DFT results

B2AlAs3 (space group Imm2) by DFT (PBEsol) -> cell volume per atom 16.4 Å^3/atom
NiAs-type MoN, +2.25% biaxial strain in the (11-20) plane by DFT (PBEsol) -> cell volume per atom 10.1 Å^3/atom; vs expt.: unstrained MoN (P63mc): volume 10.01 Å³/atom (diffraction)
Mo4S4Se3Te (space group P3m1), +2.25% biaxial strain in the (0001) plane by PBE+D3(BJ) -> cell volume per atom 19.6 Å^3/atom
ordered Ge0.5Si0.5O2 (space group C2), -1.5% uniaxial strain along [100] by PET-MAD-S 1.6 (machine-learned potential) -> cell volume per atom 15.3 Å^3/atom
GaAl2 (space group I4/mmm), +0.8% uniaxial strain along [100] by PET-OMat-S (machine-learned potential) -> cell volume per atom 17.1 Å^3/atom
LaSb2As3 (space group P-6m2) by PET-OMAD-S (machine-learned potential) -> cell volume per atom 25.8 Å^3/atom
GeS (space group F-43m) by DFT-LDA -> cell volume per atom 25.9 Å^3/atom; vs expt.: GeS (Pnma): volume 20.54 Å³/atom (diffraction)
ordered Zr0.75Hf0.25O2 (space group Pmm2), +1.5% uniaxial strain along [100] by SevenNet-l3i5 (machine-learned potential) -> cell volume per atom 11.7 Å^3/atom
Mg2CdZnO4 (space group P3m1), +1.2% biaxial strain in the (11-20) plane by DFT-LDA -> cell volume per atom 12.7 Å^3/atom
VCr2AlO6 (space group R3) by MACE-MPA-0 (machine-learned potential) (remark: not the ground state) -> cell volume per atom 10.0 Å^3/atom
ordered CrSe0.5Te0.5 (space group P-3m1) by PW91 -> cell volume per atom 21.7 Å^3/atom
ordered Sc0.8In0.2N (space group I4/m), +2% biaxial strain in the (001) plane by r2SCAN meta-GGA -> cell volume per atom 12.0 Å^3/atom
TiZn2 (space group P63/mmc), -0.5% uniaxial strain along [11-20] by PET-OMat-S (machine-learned potential) -> cell volume per atom 15.2 Å^3/atom; vs expt.: unstrained TiZn2 (P63/mmc): volume 15.19 Å³/atom (diffraction)
Sc2GaN3 (space group P-3m1) by r2SCAN meta-GGA -> cell volume per atom 10.7 Å^3/atom
LaYTa2O8 (space group C2) by MACE-MPA-0+D3(BJ) (machine-learned potential) -> cell volume per atom 13.1 Å^3/atom
B2 IrAl (space group Pm-3m) by r²SCAN+SOC -> cell volume per atom 13.4 Å^3/atom